Simulation summary

| crystal | space group | case | theory | remark | result | observed |
|---|---|---|---|---|---|---|
| CdGa4Sb4Se | R3m | -1.6% biaxial strain in the (0001) plane | PET-MAD-S 1.6 (machine-learned potential) | - | cell volume per atom 28.3 A^3/atom | - |
| Nb2CSe2 | R-3m | - | rev-vdW-DF2 | - | cell volume per atom 17.4 A^3/atom | - |
| monoclinic Pd5Pt3W4 | C2 | - | GGA-PBEsol | - | cell volume per atom 14.7 A^3/atom | - |
| hexagonal KO2Ta | P6_3/mmc | - | DD-r²SCANH | - | theoretical minimum direct energy gap 2.271 eV | - |
| monoclinic Ge2S5 | C2/m | - | PET-OMat-S (machine-learned potential) | - | cell volume per atom 25.0 A^3/atom | - |
| cubic K2PRb | Pm-3m | - | r²SCAN+SOC | - | electronic density of states near the Fermi level (within about 0.4 eV) 0.447 states/eV per atom | - |
| rhombohedral Al3As8Ga5 | R3m | ε = +1% along [11-20], all other strain components zero | r²SCAN | - | average distance from each atom to its closest neighbor 2.459 Å; minimum distance from As to its nearest neighbors 2.455 Å; distance from As to its farthest first-shell neighbor 2.471 Å | - |
| orthorhombic Ag2GeSiTe4 | Fmm2 | -1% uniaxial strain parallel to [001] | HSE | - | theoretical electronic band gap 0.55 eV | - |
| monoclinic Co3Ir | C2/m | - | vdW-DF-C09 | - | cell volume per atom 11.4 A^3/atom | - |
| trigonal Bi2MnO9Pb3 | P-3m1 | - | CHGNet 0.3.0 (machine-learned potential) | - | cell volume per atom 15.1 A^3/atom | - |
| trigonal Al6Cu2IrPt | P3m1 | - | MACE-MPA-0 (machine-learned potential) | - | bulk modulus B_0 135 GPa | - |
| orthorhombic Al4Ni2TiW | Pmm2 | - | r²SCAN | - | cell volume per atom 13.8 A^3/atom | - |
| triclinic Cd2MgSe4Zn | P1 | - | SCAN | - | theoretical electronic band gap 1.56 eV | - |
| trigonal GaN2Y | P3m1 | P = 3 GPa | mBJ | - | theoretical minimum direct energy gap 2.586 eV | - |
| C28H24N2O4S4 | P-1 | at 1.5 GPa | rVV10 | doubtful: the cell isn't fully relaxed | lowest zone-center optical phonon frequency (negative if imaginary) 54.22 cm-1 | - |
| orthorhombic Al3InP4 | Fmmm | same cell size and shape as InAl3As4 | r²SCAN-L | - | theoretical electronic band gap 0.00 eV | - |
| trigonal HfSe6Ti2 | P-31m | P-31m ordering, 33% unlike pairs | HSE06+D3(BJ) | doubtful | theoretical electronic band gap 0.35 eV | - |
| rhombohedral Ag2AlCuSc4 | R-3m | - | HSE03 | - | lowest zone-center optical phonon frequency (negative if imaginary) 65.74 cm-1 | - |
| tetragonal LuO4Sb | I4_1/amd | - | HSE | doubtful: two programs disagree under PBEsol | theoretical electronic band gap 4.15 eV | - |
| cubic MnO6ReSn2 | Fm-3m | same cell size and shape as Pb2MnReO6 | r²SCAN-L | - | electronic density of states near the Fermi level (within about 0.2 eV) 0.729 states/eV per atom; spin polarisation near the Fermi level 50.20 %; largest local magnetic moment (spin contribution) 3.622 μ_B | - |
| monoclinic GeS4Sn3 | P2/c | same cell size and shape as Sn3GeSe4 | HSE | - | theoretical electronic band gap 0.39 eV | Ge0.25Sn0.75S (Pnma): band gap 1.27 eV (nanostructure, diffuse reflectance) |
| Sn6H16O4P2 | P-1 | - | rVV10 | - | electron band mass 0.52 m_0 | - |
| monoclinic Au6BiIn2 | C2/m | - | BEEF-vdW | - | electronic density of states near the Fermi level (within about 0.2 eV) 0.367 states/eV per atom | - |
| cubic F3HgK | Pm-3m | - | GGA-PBEsol | - | Voigt–Reuss–Hill shear modulus 12.93 GPa; Young's modulus E in the Hill approximation 36.08 GPa; C11 98.50 GPa; C12 37.04 GPa; C44 6.59 GPa | - |
| BiZnPTe | R-3m | -0.5% biaxial strain in the (0001) plane | LDA | - | theoretical electronic band gap 0.52 eV | - |
| trigonal AlSbSe2Te | P3m1 | - | vdW-DF3-opt2 | - | cell volume per atom 25.8 A^3/atom | - |
| triclinic SSe6TeW4 | P1 | - | r²SCAN+D3(BJ) | - | electronic density of states near the Fermi level (within about 0.4 eV) 0.213 states/eV per atom | - |
| tetragonal Al4RhScSn | P4/mmm | under biaxial strain of +1% in the (100) plane, other dimensions fixed | r²SCAN | - | average distance from each atom to its closest neighbor 2.665 Å; minimum distance from Sc to its nearest neighbors 3.005 Å; distance from Sc to its farthest first-shell neighbor 3.040 Å | - |
| tetragonal MoPdVW | P4mm | P4mm ordering, 43% unlike pairs | PET-OMat-S (machine-learned potential) | - | cell volume per atom 15.2 A^3/atom | - |
| CsKZnPb | Ama2 | - | TASK | doubtful | reciprocal of the direction-averaged inverse hole effective mass 2.189 m_0 | - |
| antiperovskite Ba3SnO | Pm-3m | +2.4% biaxial strain in the (110) plane | WC | - | theoretical electronic band gap 0.00 eV | - |
| orthorhombic GaN4ScY2 | Cmmm | - | r²SCAN | - | lowest zone-center optical phonon frequency (negative if imaginary) -129.8 cm-1 | - |